Calculated properties

Mo2SSeTe2 (P3m1, No. 156), under biaxial strain of +1.5% in the (0001) plane, other dimensions fixed
functional: PBE+D3(BJ)
energy relative to the unstrained cell: 5.533 meV/atom
mean in-plane stress, positive in tension: 2.941 GPa

FeO (Fm-3m), started as rocksalt
functional: MACE-MPA-0 (machine-learned potential)
volume: 11 Å³ per atom
lab value: volume 10.12 Å³/atom (298 K, diffraction)